When CaGa2O4 (P21) is calculated with SevenNet-0+D3(BJ) (machine-learned potential), the average volume per atom is 13.6 Å³ per atom. Measurements on CaGa2O4 (P21/c) find a volume of 13.29 Å³/atom (diffraction). When zircon-type lutetium(III) phosphate (I4<sub>1</sub>/amd, no. 141) is calculated with r²SCAN+D4, the average volume per atom is 11.4 Å³ per atom. Experiment gives it a volume of 11.45 Å³/atom (diffraction). When In2Ga3P4Sb (R3m) (-0.8% biaxial strain in the (0001) plane) is calculated with r²SCAN, the average volume per atom is 23.8 Å³ per atom. When H<sub>4</sub>GeNCl<sub>3</sub> (R3, no. 146) (under 2 GPa) is calculated with r²SCAN+D3(BJ), the average volume per atom is 15.5 Å³ per atom.